Calculated properties

1201-type TlCuSr2O5 by AM05+U (remark: doubtful) => density of electronic states g(E) within roughly 0.2 eV on either side of the Fermi level 0.346 states/eV per atom
wurtzite ZnS by Stillinger-Weber (force field) => G_H 22.24 GPa, isotropic Young's modulus in the Voigt–Reuss–Hill (VRH) scheme 61.03 GPa, C11 111.2 GPa, C12 64.93 GPa, C13 63.09 GPa, C33 111.2 GPa; vs observed: shear modulus 33.3 GPa (single crystal), Young's modulus 87.3 GPa (single crystal), C11 124 GPa (single crystal, ultrasonic), C12 59 GPa (single crystal, ultrasonic), C13 50.9 GPa, C33 138 GPa (single crystal, ultrasonic)
ordered Hf0.25Ti0.75O2 (C2/m), -3% uniaxial strain along [010] by PET-MAD-S 1.6 (machine-learned potential) => strain energy per atom 12.29 meV atom⁻¹, uniaxial stress σ (positive in tension) -12.21 GPa
GaN (Fm-3m), on the lattice of ScN by WC (remark: doubtful) => density of electronic states g(E) within roughly 0.2 eV on either side of the Fermi level 0.107 states/eV per atom